Calculated properties

[rVV10] PbNbCSn [R3m]: average volume per atom = 24 Å^3/atom
[DFT (PBEsol)] tetragonal zinc difluoride: average volume per atom = 12 Å^3/atom; vs experiment: volume = 11.56 Å³/atom (diffraction)
[CHGNet 0.3.0 (machine-learned potential)] TiW2CN2 [P3m1], 2 GPa: average volume per atom = 12 Å^3/atom
[rigid-ion Morse (force field)] ordered Mg0.75Zn0.25O [Pm-3m], under uniaxial strain of +1.2% in the [111] direction: average volume per atom = 9 Å^3/atom
[r2SCAN meta-GGA] Na5LiS6 [Amm2], -2.25% isotropic strain within the (001) plane: average volume per atom = 21 Å^3/atom
[DFT-LDA] ordered Cd0.5Zn0.5Te [R3m]: average volume per atom = 30 Å^3/atom
[DFT (PBEsol)] Zn6S3SeTe2 [P3m1], -0.8% biaxial strain in the (0001) plane: average volume per atom = 22 Å^3/atom
[DFT (PBEsol)] Heusler FeCo2Si, +1% isotropic strain within the (001) plane: average volume per atom = 11 Å^3/atom
[DFT (PBE)] Li2NaBi [Fm-3m]: average volume per atom = 22 Å^3/atom
[DFT (PBE)] ordered InAs0.5Sb0.5 [P3m1], under uniaxial strain of -3% in the [0001] direction: average volume per atom = 32 Å^3/atom
[PET-MAD-S 1.6 (machine-learned potential)] B1 rubidium fluoride, -3% isotropic strain within the (110) plane: average volume per atom = 22 Å^3/atom; vs experiment: unstrained RbF (Fm-3m): volume = 22.43 Å³/atom (diffraction)
[DFT (PBEsol)] Ag3In3Bi2 [Pm]: average volume per atom = 24 Å^3/atom